DFT results

Task: estimate the SevenNet-l3i5 (machine-learned potential) result for Sn2Ge3STe4 [C2/m].
Answer: cell volume per atom 28 A^3/atom

Task: estimate the evGW0@r2SCAN result for ScB2N3 [P63/m].
Answer: calculated minimum direct energy gap 3.259 eV

Q: What does EAM (force field) give for W3Ta5 [P4/mmm] (under uniaxial strain of -2.4% in the [001] direction, other dimensions fixed)?
A: The strain-induced change in total energy is 10.33 meV/atom and the longitudinal stress in uniaxial tension (+) or compression (−) is -8.155 GPa.

Q: What does HSE06 hybrid DFT give for BaCu2SiSe4 [I222] (+1.6% uniaxial strain along [100], other dimensions held)?
A: The average nearest-neighbour interatomic distance is 2.439 Å, the smallest first-neighbour distance of barium is 3.394 Å and the maximum distance from Ba to its first-shell neighbors is 3.428 Å.

Q: What does SevenNet-0 (machine-learned potential) give for cubic PbCsBr3 [Pm-3m]?
A: The structural energy difference relative to the Pnma form is 20.97 meV/atom.

Task: estimate the PET-OMat-S (machine-learned potential) result for InCu2RhSc4 [R-3m].
Answer: single-crystal elastic constant C44 34.45 GPa, νH 0.322, longitudinal acoustic velocity (polycrystalline average) 4.865 km/s, polycrystalline transverse sound velocity 2.493 km/s and Debye temperature derived from elastic moduli 314.1 K

Task: estimate the PET-OMAD-S (machine-learned potential) result for orthorhombic WP (under uniaxial strain of -0.75% in the [010] direction).
Answer: cell volume per atom 14 A^3/atom
Measurements on unstrained WP (Pnma) find a volume of 14.39 Å³/atom (diffraction).

Task: estimate the GW (G0W0 from PBE) result for cinnabar-type HgSe (P = 2 GPa).
Answer: calculated energy gap 1.1 eV
Experiment gives HgSe (F-43m) at ambient pressure a band gap of 0.0 eV (zero-gap material).